Calculated properties

As measured, unstrained K2Te (Fm-3m) has a volume of 46.50 Å³/atom (diffraction). We ran r2SCAN-L on antifluorite K2Te (uniaxially strained by +1.5% along [001]) and found that its V/N is 45.1 A^3/atom.